Formula  Space group  Theory  Remark  ΔEf [eV atom⁻¹]  measured
α-cristobalite SiO2  P41212  r2SCAN meta-GGA  doubtful: it includes the strain energy of another functional's geometry  -3.05  formation enthalpy = -909.5 kJ/mol (α-cristobalite, 298 K)
WGeV  I4mm  DFT (PBEsol)  -  -0.08  -
TiWCo6  P-6m2  DFT (PBEsol)  -  -0.23  -
HfZrCAs  P3m1  r2SCAN meta-GGA  -  -0.96  -
famatinite-type InGa3P4  I-42m  DFT-LDA  -  -0.34  -
NaAuTe  P63/mmc  DFT (PBEsol)  -  -0.49  -
MgCu2S2  I4/mmm  r2SCAN meta-GGA  -  -0.49  -
P-Ti3AlC  -  PET-OMAD-S (machine-learned potential)  -  -0.64  -
TiMoCu2  Pmmm  r2SCAN meta-GGA  -  0.09  -
Ru3OsAl4  Im-3m  DFT (PBEsol)  -  -0.57  -
T2-MgAl2C2  P-3m1  DFT (PBEsol)  -  -0.09  -
SiSn  P-6m2  PET-OMat-S (machine-learned potential)  -  0.13  -
Lu2ZrB6  R-3m  PET-OMAD-S (machine-learned potential)  -  -0.78  -
half-Heusler TiCoAs  F-43m  PET-OMat-S+D3(BJ) (machine-learned potential)  -  -0.88  -
SrCd4  I4/mmm  DFT (PBEsol)  -  -0.24  -
B11 TiCu  -  DFT (PBEsol)  -  -0.14  formation enthalpy = -22.25 kJ/mol, or -0.1153 eV/atom (calorimetry)
Mg3PbSe4  Pm-3m  r2SCAN meta-GGA  -  -1.14  -
Ba3CdO4  Pm-3m  PBE+D3  -  -2.08  -
Zr2CN  P-6m2  DFT (PBE)  doubtful: it includes the strain energy of another functional's geometry  -1.22  -
ordered In0.5Sc0.5N  P3m1  PET-MAD-S 1.6 (machine-learned potential)  -  -1.02  -
VNbN2  P-6m2  r2SCAN meta-GGA  -  -1.27  -
ZrPtGe  F-43m  MACE-MPA-0 (machine-learned potential)  -  -1.00  -
W7Ti  P-4m2  PET-MAD-S 1.6 (machine-learned potential)  -  0.04  -
fluorite-type PtSn2  Fm-3m  PW91  -  -0.44  -